Calculated properties

1. CsMgCl3 in P63/mmc, (10-10) surface, 18.7 Å film: PBE0@PBE computed band gap 7.19 eV; vs expt.: bulk CsMgCl3 (P63/mmc): band gap 8.5 eV
2. AlBNAs in R3m, (11-20) surface, 8.1 Å film: HSE06@PBE computed band gap 1.34 eV
3. Y2GaAlN4 in Cm, (010) surface, 7.0 Å film: HSE06@PBE computed band gap 2.57 eV
4. ScGaAlN3(11-20) surface in P3m1, no. 156, 6.4 Å film: HSE03 computed band gap 2.79 eV
5. FeCoSi2(100) surface in P2_1, no. 4, 4.4 Å film: HSE03 computed band gap 0.00 eV
6. TlI in Cmcm, sheet, 1 layer: HSE06@PBE computed band gap 3.41 eV; vs expt.: bulk TlI (Cmcm): band gap 2.87 eV (single crystal, 2 K, polarised reflectance)
7. ScInGa2O6 in R3, no. 146: PBE0 computed band gap 5.21 eV
8. Ge2SSe in P2_1/m, no. 11, 2D slab, 1 layer: HSE06@PBE computed band gap 1.87 eV; vs expt.: bulk Ge2SSe (alloy, Pnma): band gap 1.38 eV (polarised absorption and photoreflectance)